Simulation summary

FeCoNi (Pmc21), 2 + 2 superlattice
functional: PET-OMat-S (machine-learned potential)
Hill-averaged shear modulus GH: 65.40 GPa
Hill-averaged Young's modulus: 167.3 GPa
VRH Poisson's ratio: 0.279
longitudinal sound velocity vl (polycrystalline): 4.959 km/s
speed of sound (shear waves, polycrystal): 2.744 km/s
θD from elastic constants: 408.6 K
experimental value: FeCoNi (Fm-3m): Poisson's ratio 0.35 (polycrystal); FeCoNi (fcc, Fm-3m): shear modulus 62.1 GPa, Young's modulus 162.3 GPa (tensile test)

SnSe2 (tin selenide), sheet, bilayer, 0° twist, Se atop Sn
functional: r2SCAN
electron affinity χ: 5.43 eV

ordered TiTa0.5Nb0.5Ru2 (P4/mmm)
functional: r2SCAN
lattice parameter a: 4.405 Å
length of lattice vector c: 6.244 Å
theoretical density: 10.61 g/cc
average nearest-neighbor distance: 2.696 Å
average nearest-neighbor distance around Ru (CN = 8): 2.699 Å

InS, sheet, two layers, turned 180°, S over a hollow
functional: MS2
calculated smallest direct gap: 1.698 eV

HfSTe (C2/m)
functional: rev-vdW-DF2
electronic density of states near the Fermi level (within about 0.4 eV): 0.184 states/eV per atom

ordered BaZr0.5Ti0.5O3 (P4/mmm), 1/1 SL
functional: PBEsol
remark: doubtful
me*: 0.67 m₀

ordered Cd0.5Zn0.5Se0.5S0.5 (R3m)
functional: PBEsol
formation energy from the elements: -0.61 eV per atom

TiNbCrN3 (titanium niobium chromium nitride) (P-3m1)
functional: PBEsol
formation energy from the elements: -1.23 eV per atom

CuPt-ordered InAlP2 (R3m)
functional: SevenNet-l3i5 (machine-learned potential)
mean atomic volume: 23.4 Å³ per atom

TiWCo4Al2 (P4/mmm), 1 + 1 superlattice
functional: PBEsol
electronic density of states near the Fermi level (within about 0.4 eV): 0.744 states/eV per atom
electron spin polarization in an energy window around EF: 30.20 %
maximum site-projected spin moment: 0.891 μB

ordered Sn0.25Ge0.75Te0.5Se0.5 (R3m), 2/2 SL
functional: r2SCAN
hole effective mass (harmonic mean over directions): 0.225 m₀

ordered PbSnSTe0.5Se0.5 (Pm), 1/1 SL
functional: PET-MAD-S 1.6 (machine-learned potential)
formation energy from the elements: -0.50 eV per atom

intermetallic MnCo3 (Pmm2)
functional: optB86b-vdW
remark: doubtful
electronic density of states near the Fermi level (within about 0.4 eV): 1.534 states/eV per atom
electron spin polarization in an energy window around EF: -5.76 %
maximum site-projected spin moment: 1.264 μB
experimental value: Co0.75Mn0.25 (alloy, Fm-3m): ordered moment 0.6 μB (for Co, average moment)

ordered Ge0.5Si0.5O2 (Pmn21)
functional: PBEsol
theoretical density: 5.307 g/cc
average nearest-neighbor distance: 1.811 Å
lattice parameter a: 2.779 Å
b-axis lattice constant: 8.638 Å
length of lattice vector c: 4.294 Å
average nearest-neighbor distance around Ge (CN = 6): 1.876 Å

TiTaN (titanium tantalum nitride) (Cmmm)
functional: PBE
formation energy from the elements: -1.07 eV per atom

Sc2AlBP4 (Pm)
functional: PBE
theoretical density: 2.664 g/cc
average nearest-neighbor distance: 2.239 Å
lattice parameter a: 5.547 Å
b-axis lattice constant: 3.792 Å
length of lattice vector c: 7.457 Å
conventional unit cell angle β: 91.07 deg